DFT results

HgNaCsTe2 in No. 119 / DFT (PBEsol) / ΔHf: -0.72 eV atom⁻¹
PdFe7 in No. 229 / LAK / D(E) averaged from about 0.2 eV below to about 0.2 eV above EF: 0.621 states/eV per atom / DOS spin polarization near EF: -63.99 % / largest local magnetic moment (spin contribution): 3.072 μB
Sn7STe6 in No. 166 / r2SCAN+rVV10+SOC (remark: doubtful: the gap is so narrow that the bands may be crossed or inverted) / calculated Eg^dir: 0.115 eV
MoW3O12 in Pm / DFT (PBEsol) / calculated band gap: 1.13 eV
AuFeSr2P2 in No. 187 / WC (remark: not the ground state) / ΔHf: -0.70 eV atom⁻¹
MgZnS2 in P3m1, at 8 GPa / HSE06 hybrid DFT / calculated band gap: 3.99 eV
SbS2 in No. 12, +1% biaxial strain in the (001) plane / HSE06+D3(BJ) / calculated Eg^dir: 1.158 eV / E(ε) − E(0): 1.406 meV per atom / avg. in-plane stress (+ = tension): 1.018 GPa
BaSi in Pnma / r2SCAN+SOC / average volume per atom: 31.3 Å3/atom [measured: BaSi (Cmcm): volume 30.97 Å³/atom (diffraction)]
Ge2N2O in No. 36 / HISS / calculated band gap: 5.41 eV
B2 MnPd in Pm-3m, -1.2% biaxial strain in the (001) plane / SCAN (remark: not the ground state) / magnetic moment: 2.30 μB per atom
LiZnSBr in P3m1 / DFT (PBEsol) / total (electronic + ionic) dielectric constant: 6.7
BiBa4As3O10 in No. 1 / SevenNet-0+D3(BJ) (machine-learned potential) / average volume per atom: 17.9 Å3/atom
ZrTi2S2Se4 in P3m1, on the lattice of ZrSn2S2Se4 / r2SCAN+D3(BJ) / mean nearest-neighbour (NN) spacing: 2.584 Å / average nearest-neighbor distance at the 6-coordinate Ti site: 2.581 Å
Cu2AgAl in No. 10, on the lattice of NiAgCu2 / HSE06 hybrid DFT / D(E) averaged from about 0.2 eV below to about 0.2 eV above EF: 0.216 states/eV per atom / Fermi velocity averaged over the Fermi surface: 11.97 10⁵ m/s
ZrHfBa2O6 in No. 123, -2.4% biaxial strain in the (001) plane / DFT (PBEsol) / calculated band gap: 3.33 eV
CdSnSeTe in No. 26, on the lattice of SnGeSeTe / rVV10 / wavenumber of the lowest-lying optical phonon at the Brillouin zone centre (negative if imaginary): 19.00 cm⁻¹